compound & space group & system & functional & remark & result & observed \\
\hline
indium gallium sulfide (InGaS3) & Cmc2_1, no. 36 & -0.75% equibiaxial strain in (010) & PBEsol+D3(BJ) & - & calculated bandgap 1.79 eV & unstrained InGaS3 (P61): band gap = 2.73 eV (imaging spectroscopic ellipsometry) \\
titanium manganese rhodium germanide (TiMnRhGe) & F-43m, no. 216 & - & LAK & - & heat of formation -0.41 eV/atom & - \\
B5N4As & Imm2, no. 44 & - & PET-OMat-S (machine-learned potential) & without LO-TO splitting & highest phonon wavenumber at q = 0 (without LO–TO splitting) 1082 cm^-1 & - \\
barium tin oxide & R-3c, no. 167 & - & PBEsol & - & crystallographic density D_x 7.205 g/cm³; average distance from each atom to its closest neighbor 2.222 angstrom; a 5.831 angstrom; lattice constant c 14.28 angstrom; mean Ba-site bond distance (CN = 3) 2.860 angstrom & BaSnO3 (cubic, Pm-3m): density = 7.24 g/cm³ (298 K) \\